Calculated properties

Task: estimate the r2SCAN result for alpha-magnesium dihydride.
Answer: volume 10 Å³/atom
Experiment gives it a volume of 10.27 Å³/atom (diffraction).